Calculations on Li2CuCoO4 in P2/m with r2SCAN+U yield a largest atomic magnetic moment of 1.00 μ_B, a magnetic polarization J of 0.00 T and a magnetic energy difference ΔE = E_other − E_FM (lowest-energy other order) of -27 meV per magnetic atom.

Calculations on ZrAu2 in I4/mmm with DFT-r2SCAN yield a largest atomic magnetic moment of 0.22 μ_B, a magnetic polarization J of 0.00 T, an abs(P(E_F)) of 0.0 % and a magnetic energy difference ΔE = E_other − E_FM (lowest-energy other order) of -1 meV per magnetic atom.

Calculations on Zr3Mo2Al3B in Cmcm with DFT-r2SCAN (remark: the magnetic order is undecided) yield a largest atomic magnetic moment of 0.43 μ_B, a magnetic polarization J of 0.05 T, an abs(P(E_F)) of 16 % and a magnetic energy difference ΔE = E_other − E_FM (lowest-energy other order) of 0.0 meV per magnetic atom.

Calculations on La3MgSb2 in P-4m2 with DFT-r2SCAN yield a largest atomic magnetic moment of 0.28 μ_B, a magnetic polarization J of 0.10 T and an abs(P(E_F)) of 22 %.

Calculations on Tc3Mn in Pm-3m with DFT-r2SCAN yield a largest atomic magnetic moment of 3.00 μ_B, a magnetic polarization J of 0.00 T, an abs(P(E_F)) of 0.0 % and a magnetic energy difference ΔE = E_other − E_FM (lowest-energy other order) of -53.1 meV per magnetic atom.

In experiments on NaMnSb (PbFCl type, P4/nmm), the ordered moment is 4.08 μB (for Mn, extrapolated to 0 K). With r2SCAN+rVV10, we obtain for NaMnSb in Cmcm a largest atomic magnetic moment of 4.13 μ_B, a magnetic polarization J of 0.00 T and a magnetic energy difference ΔE = E_other − E_FM (lowest-energy other order) of -324.9 meV per magnetic atom.

With DFT-r2SCAN, we obtain for LaFe6Co6B6 in R-3m a largest atomic magnetic moment of 2.63 μ_B, a magnetic polarization J of 1.12 T, an abs(P(E_F)) of 26 % and a magnetic energy difference ΔE = E_other − E_FM (lowest-energy other order) of 26 meV per magnetic atom.

Calculations on SrCoP in P63/mmc with DFT-r2SCAN yield a largest atomic magnetic moment of 1.56 μ_B, a magnetic polarization J of 0.00 T and an abs(P(E_F)) of 0.0 %.

Calculations on ScCo2Al in Fm-3m with DFT-r2SCAN (remark: the magnetic order is undecided) yield a largest atomic magnetic moment of 0.64 μ_B, a magnetic polarization J of 0.00 T, an abs(P(E_F)) of 0.0 % and a magnetic energy difference ΔE = E_other − E_FM (lowest-energy other order) of -1 meV per magnetic atom.

With r2SCAN+U, we obtain for trilithium hexafluoroferrate (Li3FeF6) in Fm-3m a largest atomic magnetic moment of 4.06 μ_B, a magnetic polarization J of 0.00 T and a magnetic energy difference ΔE = E_other − E_FM (lowest-energy other order) of -2 meV per magnetic atom.

Calculations on Ta2VN3 in P-62m with DFT-r2SCAN yield a largest atomic magnetic moment of 0.51 μ_B, a magnetic polarization J of 0.00 T, an abs(P(E_F)) of 0.0 % and a magnetic energy difference ΔE = E_other − E_FM (lowest-energy other order) of -15.8 meV per magnetic atom.

With DFT-r2SCAN, we obtain for CaY4Co2 in P-3m1 a largest atomic magnetic moment of 1.56 μ_B, a magnetic polarization J of 0.24 T, an abs(P(E_F)) of 27 % and a magnetic energy difference ΔE = E_other − E_FM (lowest-energy other order) of 5 meV per magnetic atom.

With DFT-r2SCAN, we obtain for Fe2PdCu in I4/mmm a largest atomic magnetic moment of 3.11 μ_B, a magnetic polarization J of 1.45 T and an abs(P(E_F)) of 57 %.

Calculations on CuCrF4 in Cmmm with r2SCAN+U yield a largest atomic magnetic moment of 2.55 μ_B, a magnetic polarization J of 0.48 T and a magnetic energy difference ΔE = E_other − E_FM (lowest-energy other order) of 6 meV per magnetic atom.

Calculations on YFeNiPt3 in P-6m2 with DFT-r2SCAN yield a largest atomic magnetic moment of 3.26 μ_B, a magnetic polarization J of 0.46 T, an abs(P(E_F)) of 24 % and a magnetic energy difference ΔE = E_other − E_FM (lowest-energy other order) of 8.4 meV per magnetic atom.

With DFT-r2SCAN, we obtain for Ca2MnZnSb2F2 in R3m a largest atomic magnetic moment of 4.12 μ_B, a magnetic polarization J of 0.00 T and a magnetic energy difference ΔE = E_other − E_FM (lowest-energy other order) of -141 meV per magnetic atom.

In experiments on KMnBi (P4/nmm), the ordered moment is 4.5 μB (for Mn, give or take 0.1, at 8.5 K, by neutron diffraction, on a powder). With r2SCAN+rVV10, we obtain for KMnBi in P4/nmm a largest atomic magnetic moment of 4.34 μ_B, a magnetic polarization J of 0.00 T and a magnetic energy difference ΔE = E_other − E_FM (lowest-energy other order) of -247 meV per magnetic atom.

With DFT-r2SCAN, we obtain for FeGeSe2 in Pmn2_1 a largest atomic magnetic moment of 3.10 μ_B, a magnetic polarization J of 0.00 T and a magnetic energy difference ΔE = E_other − E_FM (lowest-energy other order) of -278.1 meV per magnetic atom.

Calculations on Na2Ti2As2O in I4/mmm with r2SCAN+rVV10 yield a largest atomic magnetic moment of 0.47 μ_B, a magnetic polarization J of 0.00 T and a magnetic energy difference ΔE = E_other − E_FM (lowest-energy other order) of -21 meV per magnetic atom.

Calculations on Fe3Co4H in I4/mmm with DFT-PBE yield a largest atomic magnetic moment of 2.72 μ_B, a magnetic polarization J of 2.06 T, an abs(P(E_F)) of 59 % and a magnetic energy difference ΔE = E_other − E_FM (lowest-energy other order) of 78 meV per magnetic atom.

Calculations on MgTiH4 in P4/mmm with DFT-r2SCAN yield a largest atomic magnetic moment of 0.82 μ_B, a magnetic polarization J of 0.00 T, an abs(P(E_F)) of 0.0 % and a magnetic energy difference ΔE = E_other − E_FM (lowest-energy other order) of -111 meV per magnetic atom.

Calculations on IrOF4 in I4/m with r2SCAN+D4 yield a largest atomic magnetic moment of 0.84 μ_B, a magnetic polarization J of 0.00 T and a magnetic energy difference ΔE = E_other − E_FM (lowest-energy other order) of -121.2 meV per magnetic atom.

With DFT-r2SCAN, we obtain for Ni2AlO4 in Cmmm a largest atomic magnetic moment of 1.24 μ_B, a magnetic polarization J of 0.00 T, an abs(P(E_F)) of 0.0 % and a magnetic energy difference ΔE = E_other − E_FM (lowest-energy other order) of -37.1 meV per magnetic atom.

Calculations on LaNiO3 in R-3c with r2SCAN+U yield a largest atomic magnetic moment of 1.19 μ_B, a magnetic polarization J of 0.20 T and an abs(P(E_F)) of 100 %.

With DFT-r2SCAN, we obtain for Rh2H3 in P-3m1 (remark: the magnetic order is undecided) a largest atomic magnetic moment of 0.27 μ_B, a magnetic polarization J of 0.00 T, an abs(P(E_F)) of 0.0 % and a magnetic energy difference ΔE = E_other − E_FM (lowest-energy other order) of -2 meV per magnetic atom.

Calculations on ZrBrCl2 in Cmcm with r2SCAN+D4 yield a largest atomic magnetic moment of 0.14 μ_B, a magnetic polarization J of 0.00 T and a magnetic energy difference ΔE = E_other − E_FM (lowest-energy other order) of -10 meV per magnetic atom.

With r2SCAN+rVV10, we obtain for Li4CeSn2 in R-3m a largest atomic magnetic moment of 0.88 μ_B, a magnetic polarization J of 0.00 T, an abs(P(E_F)) of 0.0 % and a magnetic energy difference ΔE = E_other − E_FM (lowest-energy other order) of -7 meV per magnetic atom.

Calculations on CrSeCl in Pmmn with r2SCAN+rVV10 (remark: the magnetic order is undecided) yield a largest atomic magnetic moment of 2.82 μ_B, a magnetic polarization J of 0.54 T and a magnetic energy difference ΔE = E_other − E_FM (lowest-energy other order) of 0.0 meV per magnetic atom.

Experimentally, BaMn2Sb2 (tetragonal ThCr2Si2-type, I4/mmm) has an ordered moment of 3.83 μB (single crystal, for Mn, 6 K, single-crystal neutron diffraction). Calculations on BaMn2Sb2 in P-3m1 with DFT-r2SCAN yield a largest atomic magnetic moment of 4.28 μ_B, a magnetic polarization J of 0.00 T and a magnetic energy difference ΔE = E_other − E_FM (lowest-energy other order) of -195 meV per magnetic atom.

With DFT-r2SCAN, we obtain for Hf6Be23 in Fm-3m (remark: the magnetic order is undecided) a largest atomic magnetic moment of 0.09 μ_B, a magnetic polarization J of 0.05 T, an abs(P(E_F)) of 37 % and a magnetic energy difference ΔE = E_other − E_FM (lowest-energy other order) of 3 meV per magnetic atom.

Calculations on zirconium monoboride (ZrB) in Cmcm with DFT-r2SCAN (remark: the magnetic order is undecided) yield a largest atomic magnetic moment of 0.09 μ_B, a magnetic polarization J of 0.10 T, an abs(P(E_F)) of 33 % and a magnetic energy difference ΔE = E_other − E_FM (lowest-energy other order) of 3 meV per magnetic atom.

Calculations on MgFeAlH6 in F-43m with DFT-r2SCAN yield a largest atomic magnetic moment of 0.55 μ_B, a magnetic polarization J of 0.17 T, an abs(P(E_F)) of 71 % and a magnetic energy difference ΔE = E_other − E_FM (lowest-energy other order) of 48 meV per magnetic atom.